With DFT-PBE, we obtain for tetragonal LuY2O4Cl (P4/mmm) (6 GPa) a ΔV/V0 of -8.337 %. Calculations on rhombohedral IrCo3GeSi3 (R3) (5 GPa) with DFT-PBE yield a mean atomic volume of 11.7 Å³/atom. Calculations on trigonal Na2SeO (P31m) with MACE-MPA-0 (machine-learned potential) yield a B0 of 19 GPa. With DFT-PBEsol, we obtain for trigonal GaB2Al3N6 (P31m) a mean atomic volume of 8.9 Å³/atom. With WC, we obtain for orthorhombic ZrNb3O8 (Pmmm) a density of states within about 0.4 eV of the Fermi energy of 0.492 states/eV per atom. With rigid-ion Morse (force field), we obtain for trigonal MgZnO2 (P3m1) ((0001)-plane biaxial strain: +0.8%) a frequency of the lowest Γ-point optical mode (negative values denote imaginary frequencies) of 142.6 cm⁻¹. With hybrid DFT (HSE06), we obtain for HfZr2TiO8 (Pm) (+3.6% shear strain between [010] and [100]) a calculated lowest direct band-gap energy E_dir of 3.974 eV. Calculations on hexagonal LaY (P-6m2) (4 GPa) with RPBE yield a density of states within about 0.2 eV of the Fermi energy of 1.443 states/eV per atom. With HSE06@PBE, we obtain for a sheet of InTe (on the lattice of InSe) a calculated E_gap of 1.74 eV. With GFN1-xTB (tight binding), we obtain for wurtzite SiGe (P63mc) (+2% uniaxial strain parallel to [1-100]) a mean atomic volume of 23.4 Å³/atom. With PBE0@PBE, we obtain for rhombohedral InGa3O6 (R3) ((0001)-plane biaxial strain: -1.6%) a calculated lowest direct band-gap energy E_dir of 4.776 eV. As measured, In0.5Ga1.5O3 (alloy, monoclinic beta-Ga2O3 type (dominant), C2/m) has a band gap of 4.55 eV (film). Calculations on VAl3O6 (R3) (+2% biaxial strain in the (0001) plane, other dimensions held) with DFT-PBE yield a magnetic moment per atom of 0.20 μ_B/atom. With revPBE+D3(BJ), we obtain for an isolated sheet of AlN a calculated E_gap of 3.15 eV. With hybrid DFT (HSE06), we obtain for palmierite-type Sr3V2O8 (+1.2% uniaxial strain parallel to [0001]) a calculated E_gap of 5.22 eV. Experiment gives unstrained Sr3V2O8 (R-3m) an optical gap of 3.75 eV (powder, diffuse reflectance edge). Calculations on orthorhombic MgCdZn2O4 (Amm2) ((001)-plane biaxial strain: +2.4%, cell clamped out of plane) with DFT-PBE (remark: doubtful) yield a direction-averaged optical dielectric constant of 5.148 and a directionally averaged long-wavelength refractive index of 2.269. Calculations on rhombohedral Li3AlH6 (R-3) (+2% uniaxial strain parallel to [0001]) with PBE+D3(BJ) yield a mean atomic volume of 8.4 Å³/atom. As measured, unstrained Li3AlH6 (R-3) has a volume of 8.94 Å³/atom (diffraction). Calculations on hexagonal MgAg3 (P63/mmc) with DFT-PBE yield a frequency of the lowest Γ-point optical mode (negative values denote imaginary frequencies) of 64.36 cm⁻¹. Calculations on tetragonal BaSrHf2O6 (P4/mmm) (9 GPa) with HSE06@PBE yield a calculated E_gap of 5.53 eV. With DFT-PBE, we obtain for tetragonal FePt2In (P4/mmm) a magnetic moment per atom of 0.00 μ_B/atom. With PBE+D3(BJ), we obtain for monoclinic ZnNSe3 (C2/m) (1.5 GPa) a density of states within about 0.2 eV of the Fermi energy of 0.243 states/eV per atom. With PW91, we obtain for monoclinic Hf2WTiO8 (Pm) ((001)-plane biaxial strain: -2.4%, cell clamped out of plane) a density of states within about 0.4 eV of the Fermi energy of 0.345 states/eV per atom and a maximum atom-resolved spin moment of 0.001 Bohr magnetons. Calculations on tetragonal LiYSi2O6 (P4/mmm) (4 GPa) with HSE06@PBE yield a calculated E_gap of 6.43 eV. With DFT-PBE, we obtain for HfGeO4 (R-3m) a calculated lowest direct band-gap energy E_dir of 2.143 eV. Calculations on trigonal GeSi2 (P3m1) (-1% uniaxial strain parallel to [0001]) with HSE06@PBE yield a calculated E_gap of 1.00 eV. Calculations on trigonal HfMoS3Te (P3m1) ((0001)-plane biaxial strain: +2%, cell clamped out of plane) with optB88-vdW yield a density of states within about 0.2 eV of the Fermi energy of 0.251 states/eV per atom. Calculations on Sc3BSn (Pm-3m) (on the lattice of Sc3BPb) with DFT-PBEsol yield an avg. NN distance rNN of 2.507 Å and an average distance from the Sn site to its 12 nearest neighbors of 3.274 Å. Calculations on hexagonal HfTiSbP (P-6m2) (P3m1 chemical order, 5% hetero-pairs) with WC yield a calculated E_gap of 0.00 eV. With DFT-PBEsol, we obtain for rhombohedral Ge9Si (R3m) a unit-cell parameter a of 3.995 Å, a cell parameter along the c axis of 48.85 Å, a mass density of 5.031 g cm⁻³ and an avg. NN distance rNN of 2.437 Å. Calculations on monoclinic HfSnO4 (P21/m) with PBE0@PBE yield a calculated E_gap of 5.11 eV. Calculations on Pb3Ge7C2 (Cm) with PET-OMAD-S (machine-learned potential) yield a B0 of 49 GPa. Calculations on monoclinic Mg4ZnS5 (C2/m) with DFT-PBEsol yield a reciprocal of the direction-averaged inverse hole effective mass of 0.631 m_e. Calculations on normal spinel MnGa2O4 with DFT-PBEsol yield a mass density of 5.720 g cm⁻³, an avg. NN distance rNN of 2.007 Å, a unit-cell parameter a of 8.435 Å and an average distance from the Ga site to its 6 nearest neighbors of 2.005 Å. Experiment gives MnGa2O4 (Fd-3m) a = 8.451 Å (powder diffraction).